Calculated properties

According to PET-OMat-S (machine-learned potential), a neutral vacant nitrogen site (Va_{N}) (site 1 of 2) in rhombohedral Hf5CN4 in No. 166 (30 atoms per supercell, pure elements as reference) has a ΔE_f of 3.4 eV.

According to SevenNet-0 (machine-learned potential), the (010) surface of HfSnO4 in Cmmm (3.4 Å film) has a surface energy σ of 1.7 J/m².

At the r2SCAN+D3(BJ) level, orthorhombic Sn2GeSiO8 in No. 44 (remark: doubtful: it includes the strain energy of another functional's geometry) shows an enthalpy of formation of -2.1 eV/atom.

According to WC, monoclinic CaGa4O7 in No. 15 (remark: doubtful: it includes the strain energy of another functional's geometry) has an enthalpy of formation of -2.1 eV/atom.

At the DFT (PBE) level, a (101) thin film of NiFe (~8 Å thick, outermost Fe replaced by Pt) shows a total magnetic moment per atom of 1.1 μB/atom.

At the optB88-vdW level, Na4Au2SbAs in Amm2 shows an enthalpy of formation of -0.5 eV/atom.

According to r2SCAN meta-GGA, tetragonal ordered Ge0.5Si2.5N4 in No. 82 has a calculated largest energy gap near the Fermi level of 4.254 eV and a calculated electronic gap between occupied and empty levels of 4.254 eV.

According to HSEsol, wurtzite ZnTe(11-20) surface (t_film = 8.7 Å) has a calculated minimum direct band gap of 2.792 eV. In experiments on ZnTe (P63mc), the optical gap is 3.13 eV (nanostructure, 1.5 nm, (11-20) face, UV-Vis absorption).

According to PBE+D3, a sulfur substitutional on fluorine (S_{F}) in cubic CaF2 in No. 225 (on 1 of 32 sublattice sites) has a calculated largest energy gap near the Fermi level of 4.957 eV and a calculated electronic gap between occupied and empty levels of 0.000 eV. As measured, undoped CaF2 (fluorite, Fm-3m) has a band gap of 12.2 eV (low temperature).

According to r2SCAN meta-GGA, the (010) surface of ScNb2VB4 in Amm2 (8.3 Å film) has an electronic DOS in a window of about ±0.2 eV centered on the Fermi energy of 0.631 states/eV per atom.

At the TPSS level, a bismuth substitutional on silicon (Bi_{Si}) (site 4 of 4) in monoclinic Ti3PdSi4 in No. 6 (doped with 25% bismuth) shows an electronic DOS in a window of about ±0.4 eV centered on the Fermi energy of 0.581 states/eV per atom.

According to DFT (PBEsol), rhombohedral ordered Mg0.5Zn0.5O(11-20) surface in No. 166 (t_film = 4.5 Å) has a calculated energy band gap of 0.3 eV. As measured, Mg0.5Zn0.5O (alloy, P63mc) has a band gap of 4.5 eV (film).

According to SCAN, monoclinic RbGeCl3(100) surface in No. 11 (t_film = 21.9 Å) has a valence band maximum below the vacuum level of 6.1 eV.

At the DFT (PBE) level, tetragonal Li3PS2Se2(100) surface in No. 113 (t_film = 15.4 Å) shows an average nearest-neighbor distance of 2.271 Å, a vertical distance between the film's topmost and bottommost nuclei of 14.89 Å and a minimum distance between any two atoms of 2.044 Å.

At the r2SCAN meta-GGA level, a neutral vacant indium site (Va_{In}) (site 1 of 3) in rhombohedral ordered In0.75Ga0.25Sb in No. 160 (cell size N_atoms = 32) shows a mean radial shift ⟨Δr⟩ of the defect's first neighbours (negative if inward) of -0.328 Å and a maximum host-atom displacement of 0.385 Å.

At the DFT (PBE) level, monoclinic TiRu2IrO8 in No. 10 shows an average distance between Ru and its 6 nearest neighbours of 1.984 Å.

According to HSE06@PBE, zinc-blende Si0.5Ge0.5(110) surface (15.7 Å slab, dangling bonds saturated with H) has a calculated energy band gap of 1.4 eV. Experiment gives Si0.5Ge0.5 (alloy, amorphous) an optical gap of 1.43 eV (film, hydrogenated a-Si,Ge:H, about 50 at.% Ge, magnetron sputtered, Tauc plot).

At the DFT (PBEsol) level, LaYTaNbO8 in C2 shows an average distance between Nb and its 4 nearest neighbours of 1.898 Å and an average distance between Ta and its 4 nearest neighbours of 1.911 Å.

According to GW (G₀W₀@PBE), monoclinic Si2GeO6 in No. 5 has a calculated energy band gap of 7.8 eV.

At the rSCAN level, LiCa4GaAs4 in Cm shows a calculated minimum direct band gap of 0.518 eV.

According to r2SCAN meta-GGA, a vanadium substitutional on tantalum (site 1 of 3) in triclinic Zr2Ta5C7 in No. 2 (on 1 of 10 sublattice sites) has an electronic DOS in a window of about ±0.4 eV centered on the Fermi energy of 0.315 states/eV per atom.

At the MACE-MPA-0 (machine-learned potential) level, a neutral lithium interstitial (Li_{i}) in rhombohedral Li16Nb2N8O in No. 148 (27 atoms per supercell, pure elements as reference) shows a ΔE_f of 1.0 eV.

According to MACE-MPA-0 (machine-learned potential), K2Pb2Si2O7 in P-3 has a V/N of 17 Å³ per atom.

According to MACE-MPA-0 (machine-learned potential), a neutral Sc-on-Ni antisite in ScNi2 in Fd-3m (24-atom cell, Ni-rich) has a ΔE_f of 3.1 eV.

According to DFT (PBE), rhombohedral RuNiGe4(11-20) surface in No. 166 (t_film = 6.1 Å) has a vacuum work function of 4.3 eV.

At the DFT (PBEsol) level, hexagonal RuRh(11-20) surface in No. 187 (t_film = 5.4 Å) shows a surface energy σ of 3.3 J/m².

At the DFT-LDA level, monoclinic In2Al2PAs3 in No. 8 shows a V/N of 24 Å³ per atom.

According to SevenNet-l3i5 (machine-learned potential), neutral antisite palladium on the selenium sublattice (Pd_{Se}) in trigonal PdSe in No. 164 (supercell of 36 atoms, under palladium-rich conditions) has a ΔE_f of -0.5 eV.

At the DFT (PBEsol) level, the (110) surface of ZrWTe8 in P422 (9.1 Å film) shows a surface energy σ of 0.2 J/m².

At the DFT (PBEsol) level, a (111) thin film of Ni3Fe (~8 Å thick, outermost Ni replaced by Pd) shows an average nearest-neighbor distance of 2.444 Å, a vertical distance between the top and bottom atoms of 6.479 Å and a first-neighbor distance from a substitutional site to the film's host atoms of 2.485 Å.

At the PBE+D3(BJ) level, zinc-blende HgSe(110) surface in No. 216 (t_film = 4.4 Å) shows a valence band maximum below the vacuum level of 5.4 eV. In the lab, HgSe (F-43m) shows an ionisation energy of 5.8 eV (photoelectric threshold).

At the DFT (PBE) level, tetragonal Sr2TiSnO6 in No. 123 shows a V/N of 13 Å³ per atom.